DFT results

## cubic AlRuSr<sub>2</sub>O<sub>6</sub> (Fm-3m), +0.5% biaxial strain in the (001) plane
MS1 results
remark: not the ground state
cell volume per atom: 11.7 Å³/atom

## Rb3TlCl4 (I4/mmm), +1.5% biaxial strain in the (100) plane
PET-OMat-S (machine-learned potential) results
cell volume per atom: 37.7 Å³/atom

## Yb2AgPtSb2 (P-4m2)
PET-OMat-S (machine-learned potential) results
cell volume per atom: 24.3 Å³/atom

## Sc2HfO (P63/mmc)
vdW-DF3-opt1 results
cell volume per atom: 16.6 Å³/atom

## tetragonal GaPt<sub>2</sub>Mg (I4/mmm)
PET-OMat-S (machine-learned potential) results
cell volume per atom: 15.4 Å³/atom

## rhombohedral In<sub>5</sub>As<sub>4</sub>Sb (R3m)
HSE06 results
cell volume per atom: 29.8 Å³/atom

## trigonal Zn<sub>5</sub>HgMg<sub>2</sub>Se<sub>8</sub> (P3m1), +3% uniaxial strain along [11-20]
PBEsol results
cell volume per atom: 24.3 Å³/atom

## wurtzite beryllia (P6<sub>3</sub>mc), +2% biaxial strain in the (10-10) plane
rMS-RPBEl results
cell volume per atom: 7.3 Å³/atom
experiment: unstrained BeO (P63mc): volume = 6.90 Å³/atom (diffraction)

## monoclinic Ca<sub>5</sub>Sr<sub>3</sub>As<sub>4</sub> (C2)
r2SCAN+D4 results
cell volume per atom: 29.2 Å³/atom

## CoNi3 (I4/mmm)
PET-OMat-S (machine-learned potential) results
cell volume per atom: 10.8 Å³/atom

## LuBrI2 (P21/m), -1.5% biaxial strain in the (010) plane
HSE06+D3(BJ) results
cell volume per atom: 33.3 Å³/atom

## orthorhombic Al<sub>2</sub>PAsO<sub>8</sub> (Cmmm)
SevenNet-l3i5 (machine-learned potential) results
cell volume per atom: 8.8 Å³/atom

## trigonal In<sub>2</sub>CH<sub>2</sub> (P-3m1)
TM results
cell volume per atom: 16.1 Å³/atom

## rhombohedral Y<sub>2</sub>N (R-3m)
mBEEF results
cell volume per atom: 21.1 Å³/atom

## hexagonal CoTe (cobalt(II) telluride) (P6<sub>3</sub>/mmc)
LDA results
cell volume per atom: 16.2 Å³/atom

## cubic Sn<sub>3</sub>C<sub>5</sub> (P-43m)
LDA results
cell volume per atom: 12.3 Å³/atom